crystal	symmetry	system	functional	remark	result	experimental value
K3SiTe3	C2/m	-	r2SCAN	-	formation energy from the elements -0.99 eV per atom	-
VZn<sub>3</sub>	#194	fixed VAu<sub>3</sub> cell	r2SCAN	-	calculated energy band gap 0.00 eV	-
Cs<sub>2</sub>TlCl<sub>5</sub>	#107	-0.75% axial strain in the [110] direction	WC	-	m<sub>h</sub>* (harmonic average over directions) 2.498 m_e	-
Be<sub>2</sub>Mg<sub>3</sub>Se<sub>2</sub>Te<sub>3</sub>	#160	-	r2SCAN	-	m<sub>e</sub>* 0.25 m_e	-
BaCaPBr	R-3m	-	SevenNet-0 (machine-learned potential)	without LO-TO splitting	highest phonon wavenumber at q = 0 (without LO–TO splitting) 220 cm⁻¹	-
Mg4CdSnS6	P2/m	on the lattice of Mg4CdZnS6	BLYP	-	calculated energy band gap 0.58 eV	-
Cs<sub>2</sub>YScSe<sub>4</sub>	#164	fixed Cs<sub>2</sub>YScS<sub>4</sub> cell	SevenNet-l3i5 (machine-learned potential)	-	second-order elastic constant C<sub>44</sub> 32.02 GPa; VRH Poisson's ratio 0.332; polycrystalline P-wave velocity 4.162 km s⁻¹; shear sound speed (polycrystalline) 2.088 km s⁻¹; Debye temperature from elastic constants 230.2 K	-
Mn<sub>2</sub>Pd<sub>3</sub>Al	#99	↑↓↑↓ spin stacking of (101) planes	r2SCAN	-	net magnetization 0.00 Bohr magnetons per atom	-
LaPtGeSi	Cmcm	-	LDA	-	N(E) within ~0.2 eV of E<sub>F</sub> 0.358 states/eV per atom	-
WTiSn<sub>2</sub>Se<sub>8</sub>	#12	(001) biaxial strain, ε = +0.5%	PBEsol	doubtful: the average over energy may be far from the value at the Fermi level itself, and can even change the other way	N(E) within ~0.4 eV of E<sub>F</sub> 0.468 states/eV per atom	-
CaLaSeS	#99	-	PBEsol	-	bulk elastic modulus 70 GPa	-
Ti<sub>2</sub>WRu<sub>3</sub>Si<sub>3</sub>	#38	-	PBEsol	-	V/N 13.9 Å^3/atom	-
Ir<sub>4</sub>CuZnGa<sub>2</sub>	#123	-	HSE06	doubtful: it includes the strain energy of another functional's geometry	formation energy from the elements -0.39 eV per atom	-
FeCoIn	#156	-	WC	-	net magnetization 1.06 Bohr magnetons per atom	-
VCr<sub>7</sub>	#123	-	PET-OMat-S (machine-learned potential)	-	V/N 11.7 Å^3/atom	-
Ba<sub>6</sub>SnO<sub>8</sub>	#225	(001) biaxial strain, ε = -3%	r2SCAN	-	V/N 20.1 Å^3/atom	-
MoSe<sub>2</sub>	#187	external pressure of 1 GPa	HSE06+D3	-	calculated smallest direct gap 2.007 eV; m<sub>h</sub>* (harmonic average over directions) 0.956 m_e	MoSe2 (P63/mmc): hole mass 0.6 m_e (monolayer, 80 K, micro-ARPES); MoSe2 (P63/mmc) at ambient pressure: smallest direct gap 1.42 eV (bulk)
ZrS<sub>3</sub>	#63	+1.5% axial strain in the [001] direction	rev-vdW-DF2	-	m<sub>e</sub>* 0.81 m_e	-
H<sub>4</sub>CoO<sub>2</sub>F<sub>2</sub>	#12	-	r²SCAN+SOC	doubtful	m<sub>h</sub>* (harmonic average over directions) 6.777 m_e	-
BaSrNb<sub>4</sub>O<sub>12</sub>	#10	-	PBEsol	-	formation energy from the elements -2.97 eV per atom	-
KHgPS<sub>4</sub>	#82	-	BEEF-vdW	-	m<sub>h</sub>* (harmonic average over directions) 3.332 m_e	-
C16H4F6P2O2	P-1	-	HSE06+D3(BJ)	-	bulk elastic modulus 11 GPa	-
B<sub>2</sub>SbAs	#8	ordered, space group Cm, 50% unlike pairs	evGW0@PBEsol	-	calculated energy band gap 1.16 eV	-
HfTiTl<sub>4</sub>Al<sub>6</sub>	#121	-	HSE06	-	V/N 20.7 Å^3/atom	-
Ti<sub>4</sub>CoRh	#123	-	LDA	doubtful: it includes the strain energy of another functional's geometry	formation energy from the elements -0.48 eV per atom	-
Sr2SnAs2	Immm	-	PET-OMAD-S (machine-learned potential)	-	G<sub>VRH</sub> 25.97 GPa; Young's modulus (Voigt–Reuss–Hill average) 66.05 GPa; VRH Poisson's ratio 0.272; polycrystalline P-wave velocity 3.878 km s⁻¹; shear sound speed (polycrystalline) 2.172 km s⁻¹; Debye temperature from elastic constants 240.6 K	-
Sr2Sc2O5	P4/mmm	-3% uniaxial strain along [100], other dimensions held	rigid-ion Morse (force field)	-	ΔE vs. the undeformed cell 9.316 meV/atom; uniaxial stress σ (positive in tension) -6.714 GPa	-
C5N4	R3c	+3% biaxial strain in the (11-20) plane, other dimensions held	HSE12	-	calculated energy band gap 8.22 eV	-
MoO<sub>3</sub>	#113	-	HSE06	-	calculated smallest direct gap 2.206 eV; median of the optical transition energies 5.792 eV	MoO3 (orthorhombic alpha-MoO3, Pnma): smallest direct gap 3.2 eV (nanostructure, diffuse reflectance spectroscopy)
CsZn4Bi2As	P4/mmm	-	LDA	without LO-TO splitting	highest phonon wavenumber at q = 0 (without LO–TO splitting) 177 cm⁻¹	-
Co<sub>2</sub>Ga<sub>2</sub>Ge	#164	-	N12	-	formation energy from the elements -0.44 eV per atom	-
In<sub>3</sub>AlP<sub>2</sub>Sb<sub>2</sub>	#6	-	SevenNet-l3i5 (machine-learned potential)	-	V/N 29.6 Å^3/atom	-